DFT results

CrB-type MnB, ε_biax = +1.6% in the (010) plane, all other strains zero / HISS / net moment: 1.40 μB per atom [expt.: unstrained MnB (Cmcm): saturation moment per atom 0.77 μB (10 K, vibrating-sample magnetometry)]
Cu7Fe (Fm-3m) / DFT (PBEsol) (remark: not the ground state) / net moment: 0.31 μB per atom